Calculated properties

According to DFT (PBEsol), BiSbScFeO6 (R3) has a hole effective mass (harmonic mean over directions) of 6.223 m₀, a largest local spin magnetic moment μ_spin of 3.914 μ_B and a mixing energy relative to Bi2ScFeO6 and Sb2ScFeO6 in the R3 structure of -1.319 meV atom⁻¹.

According to DFT (PBEsol), MgZnCd2O4 (Cmc21) has a hole effective mass (harmonic mean over directions) of 0.442 m₀ and a mixing energy relative to MgZn3O4 and MgCd3O4 in the Cmc21 structure of 4.705 meV atom⁻¹.

At the revPBE level, rocksalt NaF (Fm-3m) (remark: doubtful) shows a hole effective mass (harmonic mean over directions) of 2.752 m₀.

At the LAK level, BaPbTiSnO6 (Pm) shows a hole effective mass (harmonic mean over directions) of 1.488 m₀ and a mixing energy relative to BaPbTi2O6 and BaPbSn2O6 in the Pmm2 structure of 2.099 meV atom⁻¹.

According to DFT-LDA, ScZnAlO4 (R3m) (remark: doubtful) has a hole effective mass (harmonic mean over directions) of 1.691 m₀.

At the DFT-LDA level, MgCd2Zn3O6 (R3) shows a hole effective mass (harmonic mean over directions) of 0.412 m₀.

At the PBE+D3(BJ) level, HfPt2S6 (C2/m) shows a hole effective mass (harmonic mean over directions) of 1.087 m₀.

At the rev-vdW-DF2 level, a sheet of HfSSe (P2/m) (2-layer slab) shows a hole effective mass (harmonic mean over directions) of 0.185 m₀.

According to r2SCAN meta-GGA, NaLiH4O2Cl2 (Cmcm) (remark: doubtful) has a hole effective mass (harmonic mean over directions) of 2.087 m₀.

At the r2SCAN meta-GGA level, MgCdPb2O4 (I4mm) shows a hole effective mass (harmonic mean over directions) of 1.081 m₀.

At the r2SCAN meta-GGA level, Ni4SiGeO8 (F-43m) shows a hole effective mass (harmonic mean over directions) of 1.485 m₀.

At the DFT-LDA level, α-GeSe (Pnma) shows a hole effective mass (harmonic mean over directions) of 0.417 m₀.

At the DFT-LDA level, CsKH6SnO6 (R3) (remark: doubtful) shows a hole effective mass (harmonic mean over directions) of 2.633 m₀.

According to LDA+U, Sn3MgO4 (P-1) has a hole effective mass (harmonic mean over directions) of 1.085 m₀.

At the DFT (PBEsol) level, ordered InCl0.5I0.5 (C2/m) (remark: doubtful) shows a hole effective mass (harmonic mean over directions) of 0.251 m₀.

According to DFT (PBEsol), HfZrSiGeO8 (I-4m2) has a hole effective mass (harmonic mean over directions) of 2.671 m₀ and a mixing energy relative to HfZrSi2O8 and HfZrGe2O8 in the I-4m2 structure of 6.332 meV atom⁻¹.

At the DFT-LDA level, In2Ga2AlP5 (R3m) shows a hole effective mass (harmonic mean over directions) of 0.206 m₀.

According to PBE+D3(BJ), Al5InGa2Te3Se5 (Pm) has a hole effective mass (harmonic mean over directions) of 0.288 m₀ and a mixing energy relative to In6Ga2Te3Se5 and Al6Ga2Te3Se5 in the Pm structure of -3.825 meV atom⁻¹.

At the DFT-LDA level, a sheet of InGaSSe (P3m1) (3-layer slab) shows a hole effective mass (harmonic mean over directions) of 2.039 m₀.

According to r2SCAN meta-GGA, LaMnFeIr2As12 (P-1) has a hole effective mass (harmonic mean over directions) of 0.174 m₀.

At the DFT (PBEsol) level, SnSiO4 (C2221) (remark: doubtful) shows a hole effective mass (harmonic mean over directions) of 3.855 m₀ and an isotropic Poisson ratio (VRH) of -0.033.

At the GLLB-SC level, Bi4ZnCdS8 (I-4) shows a hole effective mass (harmonic mean over directions) of 1.271 m₀.

According to revTPSS, Pb2SnSeTe2 (Imm2) (remark: doubtful: the gap is so narrow that the bands may be inverted) has a hole effective mass (harmonic mean over directions) of 0.095 m₀.

According to r2SCAN meta-GGA, NaSbO2 (C2/c) has a hole effective mass (harmonic mean over directions) of 0.942 m₀.

At the revPBE+D3(BJ) level, delta-GaSe (P63mc) shows a hole effective mass (harmonic mean over directions) of 0.272 m₀. Measurements on GaSe (P63mc) find a hole mass of 2.16 m_e (film, 1 layer, in the basal plane, room-temperature ARPES).

According to PW91, ScGa2AlO6 (R3) has a hole effective mass (harmonic mean over directions) of 2.181 m₀ and a mixing energy relative to Sc3AlO6 and Ga3AlO6 in the R3 structure of 12.41 meV atom⁻¹.

According to PBE+D3(BJ), a sheet of ordered MoS0.5Se1.5 (P21/m) (2-layer slab) has a hole effective mass (harmonic mean over directions) of 1.341 m₀.

At the r²SCAN+D3(BJ) level, a sheet of Sn2SSe3 (P21/m) (1 layer) shows a hole effective mass (harmonic mean over directions) of 0.357 m₀.

According to PBE+D3(BJ), a sheet of GaTe (R3m) (1-layer slab) has a hole effective mass (harmonic mean over directions) of 2.092 m₀.

At the PBE+D3(BJ) level, a sheet of Sn3S2Se4 (C2/m) (2 layers) shows a hole effective mass (harmonic mean over directions) of 0.348 m₀.

At the DFT (PBEsol) level, ordered Hf0.5Zr2.5N4 (R-3m) shows a hole effective mass (harmonic mean over directions) of 0.614 m₀ and a mixing energy relative to Hf3N4 and Zr3N4 in the Fd-3m structure of -2.952 meV atom⁻¹.

At the rev-vdW-DF2 level, La2Sc8AlInN12 (C2/m) shows a hole effective mass (harmonic mean over directions) of 0.475 m₀.